According to r2SCAN, PbCrO4 (P21/c, no. 14) has a unit-cell edge length a of 6.807 Å, a lattice parameter b of 7.439 Å, a c of 8.744 Å and a unit cell parameter beta of 127.17 degrees. Experiment gives it b = 7.406 Å (4.5 K, time-of-flight neutron powder diffraction, on the paper's own axes).
At the PBE+U level, PbO-type FeSe shows a unit-cell edge length a of 4.257 Å and a c of 6.086 Å. When it is measured, a = 3.77, c = 5.52 Å (PH4I type (B10), 43.8 at% Se).
At the HSE06 level, L12 PdAu3 shows a unit-cell edge length a of 4.063 Å.
At the revTPSS level, L21 Ni2TiIn shows a unit-cell edge length a of 6.032 Å. Measurements on it find a = 6.099 Å (Cu2MnAl type).
At the rVV10 level, half-Heusler HfPtSn shows a unit-cell edge length a of 6.433 Å. Experiment gives it a = 6.31 Å (diffraction).
At the PBE0 level, Ca5(PO4)3F (P63/m) shows a unit-cell edge length a of 9.411 Å and a c of 6.866 Å. As measured, Ca5(PO4)3F (P63/m) has a = 9.39, c = 6.88 Å (fluorapatite, single crystal, natural Durango crystal, minor Cl and rare earths).
According to PBEsol, defect chalcopyrite CdIn2Te4 (I-4, no. 82) has a unit-cell edge length a of 6.234 Å and a c of 12.420 Å. As measured, CdIn2Te4 (I-4) has a = 6.205, c = 12.4 Å (thiogallate).
According to r2SCAN, hexagonal perovskite Ba5Nb4O15 has a unit-cell edge length a of 5.824 Å and a c of 11.851 Å. Experimentally, Ba5Nb4O15 (P-3m1) has a = 5.79, c = 11.75 Å (Ba5Ta4O15 type).